Computed values

Calculations on Ag6GaSb in Pmm2 with SevenNet-l3i5 (machine-learned potential) (remark: without LO-TO splitting) yield a highest Γ-point phonon frequency of 135 cm-1.
With PBE+D3(BJ), we obtain for rhombohedral In2S3 in R-3m, No. 166 (biaxially strained by +0.75% in the (0001) plane) (remark: without LO-TO splitting) a highest Γ-point phonon frequency of 283 cm-1. Measurements on unstrained In2S3 (tetragonal defect spinel, I41/amd) find a highest zone-centre phonon of 367 cm⁻¹ (Raman scattering).
With PET-MAD-S 1.6 (machine-learned potential), we obtain for cubic Li2AuBi in F-43m, No. 216 (remark: without LO-TO splitting) a highest Γ-point phonon frequency of 277 cm-1.
With PET-OMat-S (machine-learned potential), we obtain for GeSi5 in Imm2 (at 4 GPa) (remark: without LO-TO splitting) a highest Γ-point phonon frequency of 519 cm-1.
With MACE-MPA-0+D3(BJ) (machine-learned potential), we obtain for rhombohedral ScIn2GaO6 in R3, No. 146 (remark: without LO-TO splitting) a highest Γ-point phonon frequency of 615 cm-1.
Calculations on inverse perovskite Ca3SnO (biaxially strained by +0.75% in the (001) plane) with PBE (remark: without LO-TO splitting) yield a highest Γ-point phonon frequency of 287 cm-1.
Calculations on monoclinic In8As5Sb3 in Pm, No. 6 with PET-MAD-S 1.6 (machine-learned potential) (remark: without LO-TO splitting) yield a highest Γ-point phonon frequency of 214 cm-1.
Calculations on tetragonal AlNbO4 in P-4m2, No. 115 with PBE (remark: doubtful; without LO-TO splitting) yield a highest Γ-point phonon frequency of 696 cm-1.
With SevenNet-0 (machine-learned potential), we obtain for orthorhombic ScNbO4 in Cmmm, No. 65 (remark: without LO-TO splitting) a highest Γ-point phonon frequency of 743 cm-1.
With PET-OMAD-S (machine-learned potential), we obtain for orthorhombic InBAlAs3 in Imm2, No. 44 (remark: without LO-TO splitting) a highest Γ-point phonon frequency of 556 cm-1.
With PBEsol, we obtain for trigonal LuInGa2O6 in P-3m1, No. 164 (same cell size and shape as ScInGa2O6) (remark: without LO-TO splitting) a highest Γ-point phonon frequency of 698 cm-1.
Calculations on tetragonal ZrSi5N8 in I-4, No. 82 with PET-MAD-S 1.6 (machine-learned potential) (remark: without LO-TO splitting) yield a highest Γ-point phonon frequency of 991 cm-1.
Calculations on rhombohedral Mg2SnSiO6 in R3, No. 146 (uniaxial strain ε = +2.4% along [0001]) with PBE (remark: without LO-TO splitting) yield a highest Γ-point phonon frequency of 663 cm-1.
Calculations on tetragonal InGaN2 in P-4m2, No. 115 with PET-OMAD-S+D3(BJ) (machine-learned potential) (remark: without LO-TO splitting) yield a highest Γ-point phonon frequency of 623 cm-1.
Calculations on hexagonal TaInS2 in P63/mmc, No. 194 with PBE (remark: without LO-TO splitting) yield a highest Γ-point phonon frequency of 383 cm-1.
Calculations on cubic In3GaP4 in P-43m, No. 215 (uniaxial strain ε = -3% along [110]) with PBE (remark: without LO-TO splitting) yield a highest Γ-point phonon frequency of 325 cm-1.
Calculations on orthorhombic BaPbZr2O6 in Cmmm, No. 65 with LDA (remark: without LO-TO splitting) yield a highest Γ-point phonon frequency of 779 cm-1.
Calculations on a free-standing 2D crystal of GeSe (isotropic in-plane strain of -1.5%) with PBEsol (remark: without LO-TO splitting) yield a highest Γ-point phonon frequency of 232 cm-1.
With PBEsol, we obtain for hexagonal Re in P63/mmc, No. 194 (uniaxial strain ε = +3% along [0001]) (remark: without LO-TO splitting) a highest Γ-point phonon frequency of 157 cm-1.
With PET-OMat-S (machine-learned potential), we obtain for orthorhombic AlGa2N3 in Imm2, No. 44 (remark: without LO-TO splitting) a highest Γ-point phonon frequency of 687 cm-1.
With PBEsol, we obtain for GaAlN2 in R3m (+2% biaxial strain in the (11-20) plane) (remark: without LO-TO splitting) a highest Γ-point phonon frequency of 671 cm-1.
With PET-OMat-S (machine-learned potential), we obtain for hexagonal Ag9InSn2 in P-6m2, No. 187 (remark: without LO-TO splitting) a highest Γ-point phonon frequency of 151 cm-1.
Calculations on rhombohedral Li2TaNbO6 in R-3, No. 148 with PW91 (remark: without LO-TO splitting) yield a highest Γ-point phonon frequency of 874 cm-1.
With LDA, we obtain for B3 MgTe (remark: without LO-TO splitting) a highest Γ-point phonon frequency of 245 cm-1. As measured, MgTe (phase not stated) has a zone-centre TO phonon of 235 cm⁻¹ (300 K, Raman spectroscopy).
With MACE-MPA-0 (machine-learned potential), we obtain for In2ScAlO6 in P-6m2 (remark: without LO-TO splitting) a highest Γ-point phonon frequency of 709 cm-1.
Calculations on orthorhombic GeSi7 in Amm2, No. 38 (uniaxial strain ε = +1% along [001]) with GFN1-xTB (tight binding) (remark: without LO-TO splitting) yield a highest Γ-point phonon frequency of 440 cm-1.
With MACE-MPA-0 (machine-learned potential), we obtain for hexagonal CsCa4AsO3 in P-6m2, No. 187 (remark: without LO-TO splitting) a highest Γ-point phonon frequency of 480 cm-1.
Calculations on hexagonal LaHg2 in P6/mmm, No. 191 with PBE (remark: without LO-TO splitting) yield a highest Γ-point phonon frequency of 110 cm-1.
Calculations on rhombohedral Co4GeSi3 in R3, No. 146 (uniaxial strain ε = +0.5% along [0001]) with PBEsol (remark: without LO-TO splitting) yield a highest Γ-point phonon frequency of 427 cm-1.
Calculations on tetragonal LiAgIn2Te4 in I-4, No. 82 with PET-OMAD-S (machine-learned potential) (remark: without LO-TO splitting) yield a highest Γ-point phonon frequency of 331 cm-1.
Calculations on rock salt LiCl in Fm-3m, No. 225 (uniaxial strain ε = -0.8% along [001]) with PBEsol (remark: without LO-TO splitting) yield a highest Γ-point phonon frequency of 228 cm-1. Measurements on LiCl (Fm-3m) find a highest zone-centre phonon of 201 cm⁻¹ (film, far-infrared transmission).
With PET-OMat-S (machine-learned potential), we obtain for orthorhombic TaNb in Cmmm, No. 65 (same cell size and shape as TaMo) (remark: without LO-TO splitting) a highest Γ-point phonon frequency of 196 cm-1.